First-principles data

Q: What does HSE06 give for Zn3S2F2 [C2/c, no. 15]?
A: The calculated energy gap is 3.8 eV.

Q: What does HSE06 give for NbO2Br [Pbcm, no. 57]?
A: The calculated energy gap is 2.7 eV.

Task: estimate the HSE06 result for Th5N6H2 [R-3m, no. 166].
Answer: calculated energy gap 2.7 eV

Task: estimate the HSE06 result for Na5Ba2Sb3 [I4/mmm].
Answer: calculated energy gap 1.1 eV

Q: What does DD-r²SCANH with spin-orbit coupling give for BaWS4 [I-4]?
A: The calculated energy gap is 2.8 eV.

Task: estimate the HSE06 result for Zn4SiTe6 [C222].
Answer: calculated energy gap 1.8 eV

Task: estimate the GW (G0W0 from r²SCAN) result for TlIF6 [R-3] (start: r²SCAN).
Answer: calculated energy gap 6.5 eV

Task: estimate the r²SCAN+rVV10 result for AcNiGe [P4/nmm].
Answer: calculated energy gap 0.0 eV

Q: What does GW (G0W0 from r²SCAN) give for Ac8As8O25 [P1, no. 1] (start: r²SCAN)?
A: The calculated energy gap is 5.8 eV.

Q: What does r2SCAN give for rock-salt ZrC [Fm-3m]?
A: The calculated energy gap is 0.0 eV.

Task: estimate the HSE06+D3 result for NbBrCl [R-3, no. 148].
Answer: calculated energy gap 0.6 eV

Task: estimate the rev-vdW-DF2 result for BePb7I16 [Cm, no. 8].
Answer: calculated energy gap 2.3 eV

Task: estimate the HSE06 result for CrZrO5 [P4/n].
Answer: calculated energy gap 2.2 eV

Q: What does r2SCAN give for NiO2 [Pnnm, no. 58]?
A: The calculated energy gap is 0.0 eV.

Q: What does r²SCAN+rVV10 give for InYF6 [Pmn21, no. 31]?
A: The calculated energy gap is 5.7 eV.

Task: estimate the PBE result for PdScY2 [Pnma, no. 62].
Answer: calculated energy gap 0.0 eV

Task: estimate the HSE06 result for PbHgCl6 [C2].
Answer: calculated energy gap 2.3 eV

Task: estimate the r2SCAN result for Fe2UAs2 [I4/mmm, no. 139].
Answer: calculated energy gap 0.0 eV

Task: estimate the HSE06 result for antifluorite Li2O.
Answer: calculated energy gap 6.7 eV
In the lab, it shows an optical gap of 6.6 eV (optical absorption).

Q: What does HSE06 give for AlTl2TeI3 [P21/c, no. 14]?
A: The calculated energy gap is 2.5 eV.

Task: estimate the r2SCAN result for In12Mg11Y10O44 [P-1, no. 2].
Answer: calculated energy gap 2.8 eV

Task: estimate the HSE06 result for Ba2P7I [P21/m, no. 11].
Answer: calculated energy gap 1.6 eV

Task: estimate the PBEsol result for Ca3PBrCl2 [P4/mmm, no. 123].
Answer: calculated energy gap 1.6 eV

Q: What does r2SCAN give for Ag4O(SeO4) [I-4]?
A: The calculated energy gap is 0.1 eV.

Task: estimate the HSE06 result for NiPdO4 [P21/c].
Answer: calculated energy gap 0.6 eV

Q: What does DD-r²SCANH with spin-orbit coupling give for Hg2CdF6 [I4/mmm]?
A: The calculated energy gap is 5.0 eV.

Q: What does DD-r²SCANH with spin-orbit coupling give for Sr2AgO2At [R-3m]?
A: The calculated energy gap is 2.6 eV.

Task: estimate the HSE06+D3 result for TaOI2 [C2/m].
Answer: calculated energy gap 1.7 eV

Q: What does r²SCAN+rVV10 give for PbBiSbO6 [P312]?
A: The calculated energy gap is 1.8 eV.

Task: estimate the PBE result for ScNiB4 [Cmmm].
Answer: calculated energy gap 0.0 eV

Q: What does PBEsol give for scheelite-type BaWO4 [I41/a]?
A: The calculated energy gap is 4.7 eV.

Task: estimate the r2SCAN result for YKS2 [R-3m, no. 166].
Answer: calculated energy gap 2.8 eV
In experiments on YKS2 (R-3m), the band gap is 4.01 eV (doped, band edge in photoluminescence excitation).